Simulation summary

| Formula | Space group | Case | Theory | Calculated Eg [eV] | lab value |
|---|---|---|---|---|---|
| rhombohedral Ge2O3 | R-3, #148 | sheet, 1 layer | DFT-LDA | 3.85 | - |
| orthorhombic Sc2Pt5Zn | Pbam, #55 | (100) surface, 13.9 Å film | r²SCAN | 0.00 | - |
| monoclinic BaBiO3 | C2/m | - | HSE | 0.90 | - |
| SrGaAlSe4 | P4/nbm | (101) surface, 9.6 Å film | BEEF-vdW | 1.97 | - |
| orthorhombic TaMoS4 | Pmma, #51 | sheet, 3 layers | HSE06+D3(BJ) | 0.00 | - |
| trigonal RbLiGeF6 | P312, #149 | - | r²SCAN | 7.28 | - |
| BaLa2Zn3 | P4/mmm | (101) surface, 14.3 Å film | HISS | 0.00 | - |
| rhombohedral Ag4In | R-3m, #166 | (10-11) surface, 7.7 Å film | HSE12s | 0.00 | - |
| FeAsSe | P21/c | (100) surface, 10.7 Å film | HISS | 1.38 | bulk FeAsSe (arsenopyrite type, P21/c): band gap = 0.6 eV (ceramic, thermal gap, from data at 600-900 K, resistivity versus temperature) |
| CaLaYAg | P4mm | (110) surface, 12.8 Å film | GGA-PBEsol | 0.00 | - |
| HgAl4Sb4Te | Cm | - | sX-LDA | 1.16 | - |
| hexagonal YbCdSn | P-62m, #189 | - | HSE | 0.00 | band gap = 0 eV (a metal, no gap) |
| Li2HfTiRh2Pb2 | P-4m2 | - | r²SCAN | 1.20 | - |
| tetragonal MgHgPbSiP4 | I-4, #82 | - | HSE | 1.44 | - |
| monoclinic LaYO4 | Cm, #8 | (010) surface, 7.9 Å film | HSE | 3.96 | - |
| orthorhombic Ag2Te3 | Immm, #71 | (010) surface, 8.7 Å film | HSE | 0.00 | - |